First-principles data

Within LDA, GeSnSiN4 [No. 24] is found to have a calculated band gap of 2.12 eV.
Within r²SCAN, In3SbAs2 [No. 36] is found to have a highest zone-centre vibration of the computed cell of 216.1 cm⁻¹.
Within r²SCAN, a (001) surface slab of titanium dioxide (TiO2) (thickness of about 9 Å, with substitution of the outermost O by S) is found to have an ionization potential of 7.48 eV.
A neutral N antisite on the C site (NC) in Mo3CrC2N2 [No. 187] (supercell size: 32 atoms, reference: pure elements) was studied in GGA-PBEsol, where its formation energy equals -1.13 eV.
Within MS2, a 2D form of alpha-tin monoxide (3 ML) is found to have an ionization potential of 4.42 eV. In experiments on SnO (P4/nmm), the ionisation energy is 4.65 eV (film, p-type, measured in air, photoelectron spectroscopy in air).
ZrTe2 [P-3m1] was studied in LDA (remark: doubtful: it includes the strain energy of another functional's geometry), where its formation energy equals -0.90 eV/atom. Measurements on it find a formation enthalpy of -294.1 kJ/mol (powder, 298.15 K, fluorine combustion calorimetry).
A 2D form of Hf3Se5S [No. 157] (1 monolayer) was studied in rSCAN, where its calculated band gap equals 1.06 eV.
A (001) slab of niobium disulfide (NbS2) [No. 136] (8.2 Å thin film) was studied in LDA (remark: doubtful: it includes the strain energy of another functional's geometry), where its surface energy equals 1.09 J/m2.
V substituting for Zr (site 2 of 2) in HfZr3O8 [Pmm2] (1 in 12) was studied in GGA-PBE, where its lattice constant a equals 3.577 Å, its lattice constant b equals 7.277 Å, its lattice constant c equals 5.310 Å, its mean distance from the doped site to its 4 nearest neighbours equals 1.854 Å and its change in volume per atom equals 0.092 %.
Within r²SCAN, a (100) slab of Ga5P2As3 [No. 44] (5.9 Å thin film) is found to have an ionization potential of 5.41 eV.
Within SevenNet-l3i5 (machine-learned potential), PtNiFe4Co6 [No. 42] is found to have a highest zone-centre vibration of the computed cell of 295.6 cm⁻¹.
The (11-20) surface of CdZnS2 [R3m] (3.9 Å film) was studied in GGA-PBEsol, where its electron affinity equals 3.67 eV.